{"formula": "Co₄LuY₃", "sg": "Cm, no. 8", "case": "at 7.5 GPa", "xc": "HSEsol", "remark": "doubtful: it relaxed to a cell whose proportions differ from the given one's by over 8%", "calculated bandgap [eV]": 0.0}
{"formula": "ordered Cd₀.₄Zn₀.₆S₀.₂Se₀.₈", "sg": "R3m, no. 160", "xc": "HSE06", "calculated bandgap [eV]": 1.8}
{"formula": "CdCN₂", "sg": "R3̄m, no. 166", "case": "+0.5% biaxial strain in the (0001) plane", "xc": "evGW0@r2SCAN", "calculated bandgap [eV]": 4.0}
{"formula": "IrAuSe₂", "sg": "R3̄m, no. 166", "case": "on the lattice of AuIrS2", "xc": "TPSSh", "calculated bandgap [eV]": 1.5}
{"formula": "HfTlS₂Cl", "sg": "P2₁/m, no. 11", "case": "-3% uniaxial strain along [010]", "xc": "evGW@r2SCAN", "calculated bandgap [eV]": 2.9}
{"formula": "Sn₂Ag₂Ni", "sg": "P6̄m2, no. 187", "xc": "HSE06", "calculated bandgap [eV]": 0.0}
{"formula": "PdTlRbF₃Br", "sg": "Pm, no. 6", "case": "+1% biaxial strain in the (001) plane", "xc": "GW (G0W0@HSE06)", "calculated bandgap [eV]": 4.9}
{"formula": "Al₃Li₂Sr", "sg": "P6/mmm, no. 191", "xc": "HSE06", "calculated bandgap [eV]": 0.0}
{"formula": "ordered Ta₄Al₀.₅Ga₀.₅Ge", "sg": "P422, no. 89", "case": "+1.2% biaxial strain in the (001) plane", "xc": "LDA", "calculated bandgap [eV]": 0.0}
{"formula": "Na₂CsF₃", "sg": "Immm, no. 71", "xc": "PBEsol", "calculated bandgap [eV]": 5.6}
{"formula": "CaHfGeO5", "sg": "C2/c", "case": "+3% biaxial strain in the (001) plane", "xc": "PBEsol", "calculated bandgap [eV]": 3.5}
{"formula": "CuTaTi₂", "sg": "P4/mmm, no. 123", "xc": "HSE06", "calculated bandgap [eV]": 0.0}
{"formula": "ordered Ga₁.₅Al₀.₅NP", "sg": "Cm, no. 8", "case": "+1.5% uniaxial strain along [010], other dimensions held", "xc": "B1WC", "calculated bandgap [eV]": 1.0}
{"formula": "ordered K₀.₅Na₀.₅CuTe₀.₂₅Se₀.₇₅", "sg": "Cm, no. 8", "xc": "HSE06", "calculated bandgap [eV]": 1.0}
{"formula": "Pb2CdI6", "sg": "P-31m", "case": "at 6 GPa", "xc": "HISS+SOC", "calculated bandgap [eV]": 2.1}
{"formula": "BiCaKI₆", "sg": "P312, no. 149", "case": "+0.8% biaxial strain in the (0001) plane", "xc": "r2SCAN+D3(BJ)-ATM", "calculated bandgap [eV]": 3.2}
{"formula": "AgCuAu", "sg": "P3m1, no. 156", "xc": "HSEsol", "calculated bandgap [eV]": 0.0}
{"formula": "Pb2CoZnO2Se2", "sg": "P3m1", "xc": "HLE17", "remark": "not the ground state", "calculated bandgap [eV]": 1.1}
{"formula": "AlLi₅O₄", "sg": "P2/m, no. 10", "xc": "DD-r2SCANH", "calculated bandgap [eV]": 8.9}
{"formula": "CuScS2", "sg": "I-42d", "experimental value": "CuScS2 (P3m1): band gap = 1.8 eV (optical absorption)", "xc": "HSE06", "calculated bandgap [eV]": 2.3}
{"formula": "zinc-blende InP", "case": "+1.8% shear strain between [001] and [110]", "experimental value": "unstrained InP (zinc blende, F-43m): band gap = 1.34 eV (300 K)", "xc": "HSE06", "calculated bandgap [eV]": 1.3}
{"formula": "LiLaSTe", "sg": "R3̄m, no. 166", "case": "+1.5% biaxial strain in the (10-10) plane, other dimensions held", "xc": "HSE06", "calculated bandgap [eV]": 2.9}
{"formula": "La₂Zn", "sg": "Cmcm, no. 63", "xc": "HSE06", "calculated bandgap [eV]": 0.0}
{"formula": "Ti₅HfN₆", "sg": "P4/mmm, no. 123", "xc": "PBEsol", "calculated bandgap [eV]": 0.0}
{"formula": "VMgO₂", "sg": "C2/m, no. 12", "case": "+1% uniaxial strain along [100]", "xc": "HSE06", "calculated bandgap [eV]": 2.8}
{"formula": "D022 Pt₃V", "sg": "I4/mmm, no. 139", "case": "+1.5% uniaxial strain along [110], other dimensions held", "xc": "WC", "calculated bandgap [eV]": 0.0}
{"formula": "CaMgSe2", "sg": "P4/mmm", "xc": "DD-RSH-CAM", "calculated bandgap [eV]": 2.3}
{"formula": "ZnBaAsF", "sg": "P4/nmm, no. 129", "xc": "r2SCAN+rVV10", "calculated bandgap [eV]": 0.6}
{"formula": "ordered Hf₀.₅ZrTi₀.₅N", "sg": "Pm, no. 6", "xc": "PBEsol", "calculated bandgap [eV]": 0.0}
{"formula": "TiHfN₂O", "sg": "I4mm, no. 107", "xc": "HSE06", "calculated bandgap [eV]": 2.2}
{"formula": "ordered BeGe₀.₅Si₀.₅P₂", "sg": "I4̄, no. 82", "xc": "r2SCAN+rVV10", "calculated bandgap [eV]": 1.0}
{"formula": "Al₂ZrSr₂BaO₉", "sg": "P3̄m1, no. 164", "xc": "HSE06", "calculated bandgap [eV]": 0.0}